Computed values

Sc6IrAg5 [Immm], neutral Ir-on-Sc antisite (next to 6 Ag, 2 Ir and 6 Sc), 24-atom cell | r2SCAN meta-GGA | density of states within about 0.4 eV of the Fermi level: 0.671 states/eV per atom
Al<sub>5</sub>Ni<sub>4</sub>Ru [P4/m], neutral aluminum vacancy (14-fold site), 30-atom cell, from the pure elements | TM (remark: doubtful: it includes the strain energy of another functional's geometry) | formation energy: 3.25 eV
TiCu2Ga [Fm-3m], (110) surface, 6.3 Å film | r2SCAN meta-GGA | surface energy: 1.78 J/m²
Hf4NiPtSi6 [Fmm2] | HSE06 hybrid DFT (remark: doubtful: it includes the strain energy of another functional's geometry) | formation energy: -0.75 eV per atom
Sn<sub>3</sub>Ge<sub>4</sub> [R-3m], aluminum incorporated on the germanium sublattice (site 2 of 4), 1 in 24 | DFT (PBEsol) (remark: doubtful: it relaxed to a cell whose proportions differ from the given one's by over 8%) | substitution energy: 0.46 eV
CoScH<sub>3</sub> [Cmcm], neutral hydrogen vacancy (4-fold site), 40-atom cell, from the pure elements | HSE06 hybrid DFT (remark: doubtful: it includes the strain energy of another functional's geometry) | formation energy: 0.90 eV
WPt5 [Cmmm], (010) surface, 11.7 Å film | optB88-vdW (remark: doubtful: it includes the strain energy of another functional's geometry) | surface energy: 1.93 J/m²
Zn<sub>5</sub>Pd<sub>2</sub>Ir [I4/mmm], (1 0 0) surface, 9.7 Å film | DFT (PBEsol) (remark: doubtful) | density of states within about 0.2 eV of the Fermi level: 0.393 states/eV per atom
AgCuNa<sub>4</sub>Cl<sub>6</sub> [Cmmm] | DFT (PBEsol) | elastic Debye temperature: 252.7 K
SnCoHf<sub>2</sub> [P2<sub>1</sub>/m], (0 1 0) surface, 5.4 Å film | r2SCAN meta-GGA | mean distance to the nearest neighbour: 2.530 Å | distance between the film's outermost nuclei: 4.430 Å | shortest distance between two atoms: 2.417 Å
Ga6AlN7 [R3m] | MACE-MPA-0 (machine-learned potential) | elastic constant C44: 85.08 GPa | Poisson's ratio (Hill average): 0.240 | Vickers hardness (empirical estimate): 14.84 GPa
Ag<sub>2</sub>GeS<sub>3</sub> [Cmc2<sub>1</sub>], gallium incorporated on the germanium sublattice, 1 in 6 | HSE06 hybrid DFT (remark: doubtful: a missing or small moment may come from starting with too little spin, or none) | theoretical widest gap near the Fermi level: 1.634 eV | theoretical gap between filled and empty levels: 0.000 eV [measured: undoped Ag2GeS3 (Cmc21): band gap = 1.98 eV (optical absorption edge)]
Ca<sub>2</sub>NaNSe [P4/mmm] | r2SCAN meta-GGA | theoretical band gap: 0.83 eV
NiSr<sub>2</sub>Ge<sub>2</sub> [C2/m], (0 1 0) surface, 4.3 Å film | r2SCAN+SOC | density of states within about 0.2 eV of the Fermi level: 0.703 states/eV per atom
ZnLaAs<sub>2</sub> [P4/nmm], (1 0 0) surface, 4.1 Å film | r2SCAN meta-GGA | surface energy: 0.73 J/m²
CaSr<sub>2</sub>BaSb<sub>2</sub>O [I4mm] | HLE16 | hole mass (harmonic mean over directions): 0.430 m_e
ordered Hf<sub>0.8</sub>Zr<sub>0.2</sub>C [I4/mmm], (1 1 0) surface, 9.2 Å film | DFT (PBEsol) | surface energy: 1.96 J/m²
Sn<sub>2</sub>Cd<sub>2</sub>Rb<sub>3</sub>Cs [Pm], neutral tin vacancy (8-fold site), 32-atom cell, from the pure elements | DFT (PBEsol) (remark: doubtful) | formation energy: 1.56 eV
Zn<sub>3</sub>Mg<sub>2</sub>S<sub>4</sub>Se [I-4m2], (1 0 0) surface, 5.8 Å film | PET-MAD-S 1.6 (machine-learned potential) | surface energy: 0.60 J/m²
ordered HfS<sub>1.75</sub>Te<sub>0.25</sub> [Pm], antimony incorporated on the tellurium sublattice, 1 in 4 | r2SCAN+D3(BJ) | substitution energy: 1.64 eV
FeSi-type ruthenium monosilicide, tungsten incorporated on the ruthenium sublattice, 1 in 16 | DFT (PBEsol) (remark: doubtful) | net spin moment of the cell: 0.226 μB | largest spin moment on one atom: 0.042 μB
Zn<sub>3</sub>Cu<sub>4</sub> [I4/mmm] | WC | density of states within about 0.4 eV of the Fermi level: 0.265 states/eV per atom
Ge<sub>2</sub>AlTaO<sub>6</sub> [R3], two-dimensional crystal, 1 layer | vdW-DF-C09 | electron affinity: 3.13 eV
SnGeSi<sub>4</sub> [I-4m2], (1 0 0) surface, 8.0 Å film, hydrogen-capped | r2SCAN meta-GGA | electron affinity: 3.48 eV
barium lutetium tungsten oxide (Ba2LuWO6) [Fm-3m, cubic], (110) facet, 5.9 Å film | r2SCAN meta-GGA | density of states within about 0.2 eV of the Fermi level: 0.341 states/eV per atom
rhombohedral BiAlO3 [R3c] | HISS | theoretical widest gap near the Fermi level: 4.805 eV | theoretical gap between filled and empty levels: 4.805 eV
Rh3Pt4Pd [C2/m], Ag substituting for Rh (next to 8 Pt and 4 Rh), 1 in 12 | OFR2 (remark: doubtful: it includes the strain energy of another functional's geometry) | substitution energy: 0.33 eV
TaZr<sub>4</sub>C<sub>4</sub> [I4/m], (1 0 0) surface, 7.3 Å film | HSE06 hybrid DFT | work function: 3.27 eV
AlSnS2 [R-3m], (11-20) surface, 8.6 Å film | DFT (PBEsol) | density of states within about 0.2 eV of the Fermi level: 0.248 states/eV per atom
Al<sub>5</sub>NiRh<sub>2</sub>Ru<sub>2</sub>, (110) surface slab, about 8 Å thick, with Ir for the outermost Ru | DFT (PBEsol) | mean distance to the nearest neighbour: 2.508 Å | height between the outermost atoms: 6.424 Å | distance from a replaced site to the nearest atom of the rest of the film: 2.495 Å
CrFePd3Pt3 [Amm2] | DFT (PBEsol) | volume: 14.2 Å³ per atom
Zn<sub>7</sub>Se<sub>5</sub>Te<sub>2</sub> [R3m], neutral selenium self-interstitial, 42-atom cell | r2SCAN meta-GGA | largest shift of a host atom: 1.720 Å